Benchmark for stumpflite (PtSb)

### Formation energy
| source | value | notes |
|---|---|---|
| measured | -105 kJ/mol, or -0.545 eV/atom | formation enthalpy, 298.15 K, direct synthesis calorimetry |
| PET-OMAD-S (machine-learned potential) | -0.402 eV/atom | calculated |
| HSE06 | -0.538 eV/atom | calculated |
| r2SCAN+rVV10 | -0.419 eV/atom | calculated |
| AM05 | -0.423 eV/atom | calculated |
| the RPA on formation and cohesion (on PBE's orbitals) | -0.41 eV/atom | calculated |
| SevenNet-0 (machine-learned potential) | -0.466 eV/atom | calculated |
| r2SCAN | -0.429 eV/atom | calculated |
| PBEsol | -0.412 eV/atom | calculated |
| PET-MAD-S 1.6 (machine-learned potential) | -0.427 eV/atom | calculated |
| the RPA on formation and cohesion (on PBEsol's orbitals) | -0.41 eV/atom | calculated |
| TM | -0.41 eV/atom | calculated |
| MACE-MPA-0 (machine-learned potential) | -0.438 eV/atom | calculated |
| PBE | -0.413 eV/atom | calculated |
| r2SCAN+SOC | -0.385 eV/atom | calculated |